compound, symmetry, system, functional, remark, result, measured
Br3H4NSn, R3, -, DFT (r2SCAN), -, volume 23.1 Å³ per atom, -
F4In2Pb, I4/mmm, -, rVV10, -, hole mass (harmonic mean over directions) 1.962 m_e; shear modulus (Hill average) 14.75 GPa; Young's modulus (Hill average) 37.75 GPa; elastic constant C11 50.73 GPa; elastic constant C12 31.37 GPa, -
Al2SSi, I-42d, -, revTPSS, -, electron effective mass 0.32 electron masses, -
Au4GaHg3Mg4, P-43m, -, AM05, without LO-TO splitting, highest zone-center phonon 239 cm⁻¹, -
AlAuCaSi2, I-4m2, -, DFT (LDA), doubtful: it includes the strain energy of another functional's geometry, formation energy -0.46 eV per atom, -
CuInNb4, I422, -, SevenNet-0 (machine-learned potential), -, formation energy 0.16 eV per atom, -
Zr2PdAl3, R-3m, -, PET-OMat-S (machine-learned potential), without LO-TO splitting, highest zone-center phonon 440 cm⁻¹, -
Au2AgAl, P4/mmm, -, r2SCAN+D3(BJ), -, formation energy -0.25 eV per atom, -
Hf2S2Se4Zr, C2/m, -, r2SCAN+D3(BJ), -, hole mass (harmonic mean over directions) 0.402 m_e, -
half-Heusler GeIrNb, F-43m, -, r2SCAN+SOC, -, volume 18.0 Å³ per atom, GeIrNb (Pnma): volume 15.52 Å³/atom (diffraction)
BeS3Te2Zn4, R3m, (10-10) in-plane biaxial strain of -2%, DFT-PBEsol, without LO-TO splitting, highest zone-center phonon 519 cm⁻¹, -
Al2GaGeLa2, P-6m2, -, PET-OMat-S (machine-learned potential), -, formation energy -0.67 eV per atom, -
Ru5Si, Cmmm, -, PBEsol+DMFT, -, largest lasting moment of a d shell in the paramagnet 0.196 μB; largest instantaneous moment of a d shell 1.570 μB; mass enhancement of the quasiparticles 1.212, -
Al2InN6Sc3, P-3m1, -, DFT-PBEsol, -, long-wavelength refractive index (mean over directions) 2.892, -
As3In6NP2, P3m1, -, PET-OMat-S (machine-learned potential), -, lowest optical phonon at the zone centre (negative if imaginary) 28.21 cm⁻¹, -
Fe2PdPt, P4/mmm, -, hybrid DFT (HSE06), -, bulk modulus 165 GPa, -
AgAlSn2Sr, I-4m2, -, DFT (r2SCAN), -, "resistivity times mean free path, ρλ (along c) 39.85 10⁻¹⁶ Ω m²", -
Hf2SSeTe4Zr, Cm, -, r2SCAN+D3(BJ)-ATM, -, formation energy -1.23 eV per atom, -
thortveitite-type In2Ge2O7, C2/m, -, SCAN+rVV10, -, computed smallest direct gap 2.632 eV, band gap 4.43 eV
Ag2Au2La, Immm, -, r2SCAN+SOC, -, volume 21.6 Å³ per atom, -
CaZnAsN, P4/nmm, -, r2SCAN+SOC, -, volume 17.2 Å³ per atom, -
InNi6Sn, P-6m2, -, hybrid DFT (HSE06), -, density of states within about 0.2 eV of the Fermi level 0.379 states/eV per atom, -
Ga4AlP2As3, R3m, -, DFT-PBEsol, -, electron effective mass 0.07 electron masses, -
stannic sulfide, Pnnm, -, DFT-PBEsol, -, volume 24.4 Å³ per atom, -